crystal; space group; system; experiment; theory; remark; result
Pb4MgSe3Te2; R-3m; -; -; PET-OMat-S (machine-learned potential); -; "Voigt–Reuss–Hill shear modulus 20.71 GPa; polycrystalline Young's modulus (Hill) 53.73 GPa; c11 64.28 GPa; c12 30.65 GPa; c13 34.42 GPa; c33 70.09 GPa"
Ni2CoSn; F-43m; -; -; SCAN; -; "N(E) within ~0.2 eV of EF 0.682 states/eV per atom; mean carrier speed at the Fermi energy 5.051 10⁵ m/s; DOS spin polarization near EF -35.65 %; maximum site-projected spin moment 1.729 Bohr magnetons"
Nb2TaN3; I4/mmm; -; -; LAK; -; N(E) within ~0.2 eV of EF 0.411 states/eV per atom
MnFe5Co2; I4/mmm; -; -; GGA-PBEsol; -; mean atomic volume 10.9 Å^3/atom
4H-Ge; -; -; "Ge (3-layer polytype, Fd-3m): Debye temperature = 360 K (calorimetric, fitted where Cm = half of 3R); Ge (Fd-3m): Poisson's ratio = 0.28, Knoop hardness = 7.65 GPa, longitudinal speed of sound = 5400 m/s (low frequency), transverse speed of sound = 3.1 km/s (293 K)"; Tersoff (force field); -; "c44 53.64 GPa; Poisson's ratio (Hill) 0.195; empirical-model Hv 8.769 GPa; speed of sound (longitudinal, polycrystalline) 5.362 km/s; polycrystalline transverse sound velocity 3.301 km/s; Debye temperature (elastic) 383.4 K"
Al6PSb5; Pmmm; pressure: 1.5 GPa; -; BEEF-vdW; -; N(E) within ~0.4 eV of EF 0.487 states/eV per atom
Ti2Cr2AlC3 MAX phase; -; -; -; EV93; -; calculated E_gap 0.00 eV
BeMg3S2Se2; R3m; -; -; rSCAN; -; hole effective mass mh* harmonically averaged over directions 0.640 m₀
Ti3Cu; Pm-3m; -; -; LDA; -; "N(E) within ~0.2 eV of EF 1.657 states/eV per atom; mean carrier speed at the Fermi energy 1.713 10⁵ m/s"
Ga2AsSb; Fdd2; I-4 ordering; -; HSE; doubtful: it includes the strain energy of another functional's geometry; relative energy vs. I-42d ordering 0.004 meV atom⁻¹
MoWO6; P4mm; -3% (001) biaxial strain, out-of-plane dimension fixed; -; r²SCAN; without LO-TO splitting; top zone-centre optical mode 1135 cm-1
C2H4N4; P2_1/c; pressure: 0.5 GPa; -; CHGNet 0.3.0+D3(BJ) (machine-learned potential); without LO-TO splitting; top zone-centre optical mode 3069 cm-1
FeNb2TeS5; Cm; -; -; MGGAC; -; "N(E) within ~0.2 eV of EF 0.157 states/eV per atom; maximum site-projected spin moment 2.539 Bohr magnetons"
L21 UNi2In; -; +3.6% biaxial strain parallel to (001); unstrained UNi2In (MnCu2Al type, Fm-3m): band gap = 0 eV (a metal, no gap); HSE; -; calculated E_gap 0.00 eV
Ag3VO4; P-43m; at the lattice parameters of Ag3PO4; -; optPBE-vdW; -; calculated E_gap 0.24 eV
CH3Br; Cmc21; -; -; rVV10; -; min. optical phonon freq. at Γ (imag. as negative) 48.97 cm-1
Ba2Rh2Zn; C2/c; -; -; r²SCAN; -; mean atomic volume 24.6 Å^3/atom
L10 FeNi2Ga; I4/mmm; -; -; GGA-PBEsol; -; "volumetric mass density 8.937 g/cm3; mean nearest-neighbour (NN) spacing 2.499 Å; length of lattice vector a 3.620 Å; cell length c 6.889 Å; mean bond length between the Ni site and its 12 nearest neighbours 2.519 Å"
Fe3Pd4; C2/m; -; -; GGA-PBEsol; -; "speed of sound (longitudinal, polycrystalline) 5.016 km/s; polycrystalline transverse sound velocity 2.254 km/s; Debye temperature (elastic) 318.3 K"
Mo2SSe3; P3m1; -; -; r²SCAN-L; -; calculated E_gap 0.79 eV
KMnCl3; Pm-3m; at 1 GPa; -; LDA; doubtful; electron effective mass m* 2.84 m₀
C4H5N3O2; P1; uniaxial strain ∥ [100]: +3%, transverse dimensions constant; -; HSE06+D3; doubtful; electron effective mass m* 2.76 m₀
CaZrWO6; P312; -; -; AM05; -; calculated E_gap 3.49 eV
C2H8N4O3; P2_1/c; pressure: 0.5 GPa; -; HSE06+D3(BJ); doubtful; hole effective mass mh* harmonically averaged over directions 5.377 m₀